Simulation summary

At the MACE-MPA-0 (machine-learned potential) level, TaRuAgAl [F-43m] shows a formation energy from the elements of -0.10 eV per atom. At the r²SCAN level, CsInI3 [R-3] (-0.75% biaxial strain in the (0001) plane) shows a strain energy of 0.440 meV per atom and a half-trace of the in-plane stress tensor (compression negative) of -0.198 GPa. At the HSEsol level, TaHfW2 [Fm-3m] (on the lattice of TaNbW2) shows a theoretical energy band gap of 0.00 eV. At the HSE level, BaPbAl4Se4Te4 [C222] (on the lattice of BaCaAl4Se4Te4) shows a theoretical energy band gap of 2.57 eV. According to r²SCAN, C2H6Cd [P2_1/c] has a theoretical lowest direct bandgap of 4.252 eV. At the LDA level, Ni3CuAl6 [P3m1] shows a density of states within about 0.2 eV of the Fermi energy of 0.234 states/eV per atom. According to mBEEF, CrCoGe [P6_3/mmc] (remark: doubtful) has an average volume per atom of 12.3 Å^3/atom. When it is measured, the volume is 12.43 Å³/atom (300 K, diffraction). At the GGA-PBEsol level, Ca2PdIrIn [Pmmn] (Pmmn order with 100% unlike pairs) shows an average volume per atom of 21.8 Å^3/atom. According to PET-OMat-S (machine-learned potential), Cr5PtPdNi3 [Amm2] (remark: without LO-TO splitting) has a highest Γ-point phonon frequency of 281 cm⁻¹. According to LDA, C8H18N2Te4 [C2/m] (at 2 GPa) has an orientationally averaged effective hole mass (harmonic average) of 2.009 m0. At the GGA-PBEsol level, FePd2 [Pnma] shows a magnetization M of 1.25 μB per atom. According to HSE, Y2ZnMnO6 [C2/m] (spins alternating (010) planes) has a magnetization M of 0.00 μB per atom. At the r²SCAN level, SrPtCuZn [R3m] shows an average volume per atom of 21.4 Å^3/atom. According to MS0, Ti2As [Pnma] (on the lattice of Ti2P) has a theoretical energy band gap of 0.00 eV. According to SCAN+rVV10, CaMg2MnSe4 [Fmmm] has a magnetization M of 0.00 μB per atom. According to r²SCAN, GaO [P41212] has a cell parameter a of 5.364 Å, a unit-cell edge length c of 8.985 Å, a mass density of 4.405 g/cm3 and a mean distance to the closest neighbouring atom of 1.862 Å. At the GGA-PBEsol level, AuTaBr6 [R-3] (at 8 GPa) (remark: doubtful) shows an orientationally averaged effective hole mass (harmonic average) of 0.389 m0. At the HISS level, NbAs [I4_1md] shows an average volume per atom of 17.1 Å^3/atom. When it is measured, the volume is 17.39 Å³/atom (diffraction). At the optB86b-vdW level, B19 MoIr [Pmma] shows an average volume per atom of 14.8 Å^3/atom. Experimentally, MoIr (Pmma) has a volume of 14.64 Å³/atom (diffraction). At the GGA-PBEsol level, Pd7AuIn4 [P-6m2] shows a density of states within about 0.4 eV of the Fermi energy of 0.358 states/eV per atom. According to GGA-PBEsol, B7N3Sb2As2 [P1] has an average volume per atom of 10.9 Å^3/atom. According to SevenNet-l3i5 (machine-learned potential), SrBiFeNbO6 [R3] (-1.5% biaxial strain in the (0001) plane) has an average volume per atom of 13.6 Å^3/atom. According to AM05, Pt6NiBi [P4/mmm] has a magnetization M of 0.15 μB per atom. According to GGA-PBEsol, HfAuGa [P-62m] has a wavenumber of the lowest-lying optical phonon at the Brillouin zone centre (negative if imaginary) of 38.71 cm⁻¹. According to GGA-PBEsol, Fe3Zn [Immm] has a density of states within about 0.2 eV of the Fermi energy of 0.767 states/eV per atom, a ⟨vF⟩ of 2.696 10⁵ m/s, a spin polarization near the Fermi level of -0.07 %, a maximum spin magnetic moment on a single atom of 2.237 μB and an energy difference ΔE with respect to the Fm-3m phase of -18.81 meV per atom. At the WC level, CSi7 [R-3m] shows an average volume per atom of 18.6 Å^3/atom. At the HSE level, Pb4HgTe5 [C2/m] shows a theoretical energy band gap of 0.31 eV. At the GGA-PBEsol level, Zr3Ge4 [Cmcm] shows a formation energy from the elements of -0.74 eV per atom. According to r2SCAN+D3(BJ), MgCl2 [Fm-3m] has an average volume per atom of 20.8 Å^3/atom. In experiments on MgCl2 (P-3m1), the volume is 22.68 Å³/atom (diffraction). According to r²SCAN, Sr3BiO6 [R-3] (+0.5% uniaxial strain along [0001]) (remark: doubtful: the average over energy may be far from the value at the Fermi level itself, and can even change the other way) has a density of states within about 0.2 eV of the Fermi energy of 1.187 states/eV per atom. According to GGA-PBEsol, Lu3ScSb4 [Pm-3m] (-3% uniaxial strain along [111]) (remark: doubtful) has an imaginary part of the refractive index at 589 nm of 2.171. At the MACE-MPA-0 (machine-learned potential) level, LaZnGa2Al4 [P4/mmm] shows a formation energy from the elements of -0.31 eV per atom.